formula & space group & functional & computed E_gap [eV] & experiment \\
\hline
ZrHf3BN3 & No. 221 & HSE06 & 0.00 & - \\
CsK2PuO5 & Immm & HSE06 & 3.17 & - \\
Cu2BaSi & No. 194 & HSE06 & 0.00 & - \\
BiInLa4 & No. 15 & r²SCAN & 0.00 & - \\
K3Na4Si3BF22 & No. 44 & HSE06 & 9.63 & - \\
Ga8Au4SrSi & No. 99 & r²SCAN & 0.00 & - \\
Mn2BiO6 & No. 162 & HSE06 & 0.96 & - \\
C14H21N3OS & No. 2 & HSE06 & 4.87 & - \\
Mg2Ni2Sn & C2/c & HSE06 & 0.00 & - \\
Cu3Au4In & I4/mmm & HSE06 & 0.00 & - \\
AgBi6O20As4 & No. 2 & HSE06 & 1.89 & - \\
Zn4InSe5 & R3m & HSE06 & 0.00 & - \\
Ac3CuAl2O9 & P-3m1 & HSE06 & 2.08 & - \\
Mo2TeSe3 & P3m1 & HSE06 & 1.09 & Mo2TeSe3 (alloy, P63/mmc): optical gap 1.42 eV (1 layer, photoluminescence peak) \\
Li2MnScSe4 & P2/m & HSE06 & 0.00 & - \\
NaNpO4 & Cmmm & HSE06 & 2.79 & - \\